{"compound": "tetragonal ZrPd14In", "space_group": "P4/mmm", "system": "neutral Pd vacancy defect (Vac_{Pd}) (site 5 of 5), supercell size: 32 atoms", "method": "DFT-HSE06", "average DOS within approximately ±0.4 eV of the Fermi level [states/eV per atom]": 0.593}
{"compound": "spinel CdAl2O4", "space_group": "Fd-3m", "method": "TPSS", "remark": "doubtful: it includes the strain energy of another functional's geometry", "formation energy from the elements [eV per atom]": -2.52, "measured": "formation enthalpy -1917 kJ/mol (298 K, Kubaschewski's thermochemical tables)"}
{"compound": "δ-Pd2Al3(10-10)", "system": "t_film = 10.9 Å", "method": "r2SCAN+rVV10", "electron work function [eV]": 4.67}
{"compound": "tetragonal La4Sn2O(1 0 0)", "space_group": "I4/mmm", "system": "t_film = 9.6 Å", "method": "DFT (LDA)", "remark": "doubtful: it includes the strain energy of another functional's geometry", "specific surface energy [J/m2]": 0.99}